Computed values

| Formula | Space group | experimental value | Theory | Remark | Result |
|---|---|---|---|---|---|
| Sc5Si3 | #193 | formation enthalpy = -719.1 kJ/mol (solute-solvent drop calorimetry at 1473 K) | PBE | - | heat of formation -0.8 eV per atom |
| h-yttrium manganite | #185 | - | r2SCAN | - | heat of formation -3.0 eV per atom |
| zircon-type scandium phosphate | - | - | PBE0 | the highest polar mode's | transverse optical phonon frequency at the Γ point 1091 cm^-1 |
| magnesium metasilicate ilmenite | - | C33 = 382 GPa (ilmenite, single crystal), C44 = 106 GPa (ilmenite, single crystal), C66 = 152 GPa (ilmenite, single crystal) | SCAN | - | C33 380 GPa; C44 114 GPa; C66 159 GPa |
| monoclinic tungsten trioxide | #14 | smallest direct gap = 3.5 eV (direct optical gap, photoelectrochemical) | r2SCAN0 | - | calculated minimum direct band gap 4.03 eV |
| CaTiSiO5 (calcium titanium silicate) | #15 | - | BLYP | - | shear modulus (isotropic average) 71.2 GPa; Young's modulus of a randomly oriented polycrystal 177 GPa; ν (polycrystalline) 0.246; C11 158 GPa; C12 71.7 GPa; C13 57.1 GPa |
| β-Ga2Se3 | Cc | a = 6.66 Å (diffraction structure determination, on the paper's own axes) | PBEsol | - | unit-cell parameter a 6.658 Å; b 11.678 Å; lattice parameter c 6.641 Å; angle β between lattice vectors a and c 108.72 degrees |
| FeB-type hafnium monosilicide | - | volume = 16.97 Å³/atom (diffraction) | vdW-DF3-opt2 | - | volume per atom 17 A^3/atom |
| PbTaSe2 | #187 | Debye temperature = 144 K (single crystal, calorimetric, low-temperature heat capacity) | rVV10 | - | v_L 3.17 km/s; v_T 1.56 km/s; θ_Debye 161 K |
| tetragonal BaC2 | I4/mmm | formation enthalpy = -74.9 kJ/mol (298.15 K) | PBE+D3 | - | heat of formation 0.1 eV per atom |
| fluorite calcium fluoride | - | volume = 13.59 Å³/atom (diffraction) | vdW-DF2 | - | volume per atom 14 A^3/atom |
| CdCl2-type cobalt chloride | - | formation enthalpy = -313 kJ/mol (298 K, assessed thermochemical data) | vdW-DF2 | - | heat of formation -0.9 eV per atom |